{"compound": "tetragonal VAg6In", "space_group": "P4/mmm", "method": "MACE-MPA-0 (machine-learned potential)", "remark": "not the ground state", "atomic volume [Å3/atom]": 18}
{"compound": "K2HgSe2", "space_group": "C2/m", "method": "HSE06", "atomic volume [Å3/atom]": 39}
{"compound": "monoclinic Cs2Ba2STe2", "space_group": "C2/m", "method": "r²SCAN", "atomic volume [Å3/atom]": 46}
{"compound": "hexagonal HfAuZn4", "space_group": "P6/mmm", "method": "OFR2", "atomic volume [Å3/atom]": 15}
{"compound": "Hf4Pt2In5", "space_group": "P2/m", "system": "-2.25% biaxial strain in the (001) plane", "method": "PET-OMAD-S (machine-learned potential)", "atomic volume [Å3/atom]": 20}
{"compound": "hexagonal titanium(IV) selenide", "space_group": "P63mc", "system": "(0001) plane strained biaxially by +1.6%", "method": "r2SCAN+D3(BJ)", "atomic volume [Å3/atom]": 23, "experiment": "unstrained TiSe2 (P-3m1): volume = 21.60 Å³/atom (diffraction)"}
{"compound": "monoclinic C2N2O6S2", "space_group": "C2/c", "method": "rVV10", "atomic volume [Å3/atom]": 13}
{"compound": "rhombohedral SbAgSe2", "space_group": "R-3m", "method": "SevenNet-0 (machine-learned potential)", "atomic volume [Å3/atom]": 24}
{"compound": "hexagonal NbAuGa", "space_group": "P63/mmc", "method": "AM05", "atomic volume [Å3/atom]": 16}
{"compound": "hexagonal SrHOCl", "space_group": "P63mc", "method": "SevenNet-0 (machine-learned potential)", "atomic volume [Å3/atom]": 19}
{"compound": "monoclinic NiAg3Cu4", "space_group": "P2/m", "method": "SevenNet-0 (machine-learned potential)", "atomic volume [Å3/atom]": 14}
{"compound": "tetragonal FePt2Zn", "space_group": "P4/mmm", "system": "(001) plane strained biaxially by +1.2%", "method": "SOGGA", "atomic volume [Å3/atom]": 14}
{"compound": "monoclinic AgGa3AsPSe2", "space_group": "P2", "system": "ordered Pmm2 structure", "method": "r²SCAN", "atomic volume [Å3/atom]": 23}
{"compound": "CaLaMn4Ge4", "space_group": "P4/mmm", "method": "HSE06", "remark": "doubtful", "atomic volume [Å3/atom]": 20}
{"compound": "orthorhombic NaLi2AgI4", "space_group": "Ama2", "method": "r²SCAN", "atomic volume [Å3/atom]": 36}
{"compound": "tetragonal zinc(II) bromide", "space_group": "I-42d", "method": "PET-OMAD-S (machine-learned potential)", "atomic volume [Å3/atom]": 30, "experiment": "ZnBr2 (I41/acd): volume = 29.42 Å³/atom (diffraction)"}
{"compound": "monoclinic BaGeAs2O8", "space_group": "C2/m", "method": "PBEsol", "atomic volume [Å3/atom]": 14}
{"compound": "Ruddlesden–Popper Sr3Ti2O7", "space_group": "I4/mmm", "system": "+1.5% biaxial strain in the (100) plane", "method": "r²SCAN", "atomic volume [Å3/atom]": 13, "experiment": "unstrained Sr3Ti2O7 (I4/mmm): volume = 12.92 Å³/atom (diffraction)"}
{"compound": "orthorhombic MgRuCuZn", "space_group": "Pmmm", "system": "(001) plane strained biaxially by +3.6%", "method": "PBEsol", "atomic volume [Å3/atom]": 14}
{"compound": "rhombohedral LaPdCuGa", "space_group": "R3m", "method": "r2SCAN+SOC", "atomic volume [Å3/atom]": 20}
{"compound": "R-phase bismuth iron oxide", "system": "(11-20) plane strained biaxially by +1%", "method": "r²SCAN", "atomic volume [Å3/atom]": 13, "experiment": "unstrained BiFeO3 (R3c): volume = 12.47 Å³/atom (295 K, diffraction)"}
{"compound": "1T-PdSe2", "space_group": "P-3m1", "system": "+1.2% uniaxial strain along [0001]", "method": "MACE-MPA-0 (machine-learned potential)", "atomic volume [Å3/atom]": 21, "experiment": "unstrained PdSe2 (Pbca): volume = 21.20 Å³/atom (diffraction)"}
{"compound": "plattnerite (plumbic oxide)", "system": "(001) plane strained biaxially by +2%", "method": "SCAN+rVV10", "atomic volume [Å3/atom]": 14, "experiment": "unstrained PbO2 (P42/mnm): volume = 13.88 Å³/atom (diffraction)"}
{"compound": "trigonal Ca2ZnO3", "space_group": "P-3m1", "method": "vdW-DF-C09", "atomic volume [Å3/atom]": 12}
{"compound": "tetragonal osmium tetraoxide", "space_group": "I-42m", "method": "r2SCAN+D3(BJ)", "atomic volume [Å3/atom]": 15, "experiment": "OsO4 (C2): volume = 16.43 Å³/atom (diffraction)"}
{"compound": "Pt4Cd3Al", "space_group": "I4/mmm", "method": "r²SCAN", "atomic volume [Å3/atom]": 16}
{"compound": "CaSeO3", "space_group": "P21/c", "system": "-0.75% biaxial strain in the (010) plane", "method": "MACE-MPA-0 (machine-learned potential)", "atomic volume [Å3/atom]": 15}
{"compound": "monoclinic molybdenum(III) sulfide", "space_group": "P21/m", "method": "GFN1-xTB (tight binding)", "remark": "doubtful: it relaxed to a cell whose proportions differ from the given one's by over 8%", "atomic volume [Å3/atom]": 19, "experiment": "volume = 16.48 Å³/atom (diffraction)"}
{"compound": "monoclinic Cd2Hg3S2Te3", "space_group": "Cm", "method": "BEEF-vdW", "atomic volume [Å3/atom]": 33}
{"compound": "orthorhombic Cd3HgTe4", "space_group": "Pmm2", "method": "Stillinger-Weber (force field)", "atomic volume [Å3/atom]": 34}
{"compound": "Sn3Ge3Se5Te", "space_group": "P4mm", "system": "-1.6% biaxial strain in the (001) plane", "method": "PBEsol", "atomic volume [Å3/atom]": 24}
{"compound": "rhombohedral CdHg2Zn2Te5", "space_group": "R3m", "method": "r²SCAN", "atomic volume [Å3/atom]": 33}